crystal; space group; system; expt.; functional; remark; result
monoclinic LiFeAl2O6; C2/m; ruthenium-for-iron substitution (RuFe), 1 out of 5; -; GGA-PBEsol; "not the ground state; doubtful: two programs disagree under PBEsol"; substitution energy 1.2 eV
orthorhombic thallium oxychloride; Pmmn; isolated sheet, number of layers: 1; -; HSE06+D3; -; "mean distance to the nearest neighbour 2.328 Å; height between the outermost atoms 5.805 Å; lattice constant a 3.671 Å; lattice constant b 4.160 Å"
orthorhombic iron dinitride; Pnnm; (010) face, slab thickness = 4.6 Å; -; GGA-PBEsol; -; surface energy 1.2 J/m2
cubic BaSrZrMnO6; F-43m; -; -; WC; not the ground state; largest spin moment on one atom 2.509 μB
Hf3NbCN2; Imm2; (010) surface, 11.3 Å film; -; vdW-DF-cx; -; density of states within about 0.2 eV of the Fermi level 0.484 states/eV per atom
cubic Ti6CSb2; Fm-3m; (111) face, slab thickness = 9.6 Å; -; HSE06; -; calculated band gap 0.0 eV
CdSnO3; Pnma; Se substituting for O (3-fold site), 4.17% Se; undoped CdSnO3 (Pnma): optical gap = 3.0 eV (at an unstated temperature); GW (G₀W₀@PBE); -; "calculated widest gap near the Fermi level 1.324 eV; calculated gap between filled and empty levels 1.324 eV"
tetragonal BaAu2Ga2; I4/mmm; (100) face, slab thickness = 6.8 Å; -; HSE06; -; calculated band gap 0.0 eV
orthorhombic tricobalt boride; Pnma; -; saturation moment per atom = 0.833 μB (Fe3C type); GGA-PBEsol; -; magnetic moment 0.8 μB/atom
tetragonal Sc4FeCo3; I4/mmm; (100) face, slab thickness = 4.3 Å; -; r²SCAN; -; work function 3.4 eV
monoclinic SnSi3C; Cm; -; -; BLYP; -; calculated band gap 0.0 eV
La2PtZn3Ga4; P-4m2; -; -; rev-vdW-DF2; -; density of states within about 0.4 eV of the Fermi level 0.436 states/eV per atom
anti-CdCl2-type cesium monoxide; -; (11-20) face, slab thickness = 6.2 Å; Cs2O (R-3m): electron affinity = 0.6 eV; PBE0@PBE; -; electron affinity 1.0 eV
trigonal Al2GaB3N6; P31m; -; -; GGA-PBEsol; -; volume 8 Å³/atom
monoclinic Ta6WC7; C2/m; (001) face, slab thickness = 13.9 Å; -; HSE06; doubtful: it includes the strain energy of another functional's geometry; surface energy 2.4 J/m2
LiNbO3-type ZnGeO3; R3c; Bi substituting for Zn, 1 in 8; -; r2SCAN+D3(BJ)-ATM; -; "calculated widest gap near the Fermi level 1.726 eV; calculated gap between filled and empty levels 0.000 eV"